According to r2SCAN+rVV10, an isolated sheet of ScTeCl has a calculated energy band gap of 2.29 eV.
At the Vashishta (force field) level, α-cristobalite SiO2 (+1.2% biaxial strain in the (001) plane) shows an elastic strain energy of 0.860 meV per atom and a mean biaxial stress (tension positive) of 0.804 GPa.
According to LDA, Nb3Mo3Co7 (R3m) (+1% uniaxial strain along [0001]) has an electronic DOS in a window of about ±0.4 eV centered on the Fermi energy of 1.189 states/eV per atom, an elastic strain energy of 1.562 meV per atom and a σ (uniaxial, tension positive) of 4.194 GPa.
As measured, WGe2 (β, C11b MoSi2-type, I4/mmm) has a = 3.32, c = 8.192 Å (high-pressure synthesised phase). As measured, unstrained WGe2 (MoSi2 type, I4/mmm) has a density of 12.1 g/cm³ (X-ray density, Ge-rich limit of homogeneity range, X-ray powder diffraction). At the PBEsol level, WGe2 (I4/mmm) (-1.5% uniaxial strain along [001]) shows an a-axis lattice constant of 3.316 Å, a c-axis lattice parameter of 8.072 Å, a ρ_calc of 12.31 g/cc, a mean nearest-neighbour (NN) spacing of 2.655 Å, a minimum first-shell distance around W of 2.690 Å and a maximum distance from W to its first-shell neighbors of 2.717 Å.
According to PBE, SnMoO4 (Cmmm) (+1.5% biaxial strain in the (001) plane, other dimensions held) has a total magnetic moment per atom of 0.32 μ_B/atom.
At the PW91 level, CrVO4-type PVO4 (-3.6% uniaxial strain along [100], other dimensions held) (remark: not the ground state) shows a total magnetic moment per atom of 0.33 μ_B/atom.
According to PET-OMAD-S (machine-learned potential), Pt3Hg (Pm-3m) (+0.8% biaxial strain in the (111) plane) has an elastic strain energy of 1.489 meV per atom and a mean biaxial stress (tension positive) of 1.857 GPa.
At the PBE level, B1 CdO shows a Hill-averaged shear modulus G_H of 45.00 GPa, a Young's modulus E in the Hill approximation of 120.7 GPa, an elastic stiffness c11 of 183.9 GPa, an elastic stiffness c12 of 98.18 GPa, an elastic stiffness c44 of 46.50 GPa and a Voigt-Reuss-Hill Poisson ratio ν_VRH of 0.341.
At the r2SCAN level, NaSi2N3 (Cmc21) shows a calculated smallest direct gap of 4.890 eV.
At the rev-vdW-DF2 level, AlTaSe4 (P-6m2) shows an electronic DOS in a window of about ±0.2 eV centered on the Fermi energy of 0.901 states/eV per atom.
According to PET-OMat-S (machine-learned potential), CoCu4O5 (P3m1) has a lowest ω_opt(Γ) (< 0 if imaginary) of 18.84 1/cm.
According to PBEsol, cubic perovskite CsCdF3 (-2.4% biaxial strain in the (001) plane) has an average electron effective mass of 0.40 mₑ.
According to PBEsol, Ca2ZnAs2 (I4/mmm) (remark: doubtful: the cell is unstable against strain in DFT) has an elastic stiffness c11 of 82.04 GPa, an elastic stiffness c12 of 28.57 GPa, an elastic stiffness c13 of 7.13 GPa, an elastic stiffness c33 of 97.02 GPa and an elastic stiffness c44 of -5.38 GPa.
At the HSE06+D3(BJ) level, CdBeSeTe (P3m1) shows a calculated energy band gap of 1.23 eV.
As measured, TiAl3 (tI8, I4/mmm) has a shear modulus of 93 GPa (polycrystal, average of single-crystal constants). As measured, TiAl3 (I4/mmm) has a Young's modulus of 220 GPa (nanoindentation) and a Poisson's ratio of 0.16 (single crystal). According to MACE-MPA-0 (machine-learned potential), L12 TiAl3 has a Hill-averaged shear modulus G_H of 66.42 GPa, a Young's modulus E in the Hill approximation of 167.0 GPa, an energy relative to the I4/mmm phase of 17.44 meV per atom, a Voigt-Reuss-Hill Poisson ratio ν_VRH of 0.257, a longitudinal acoustic velocity (polycrystalline average) of 7.679 km/s and a polycrystalline transverse sound velocity of 4.392 km/s.
According to PBEsol, HfSn3Se8 (I-42m) (+1.5% biaxial strain in the (001) plane) has a cell volume per atom of 25.3 Å³ per atom.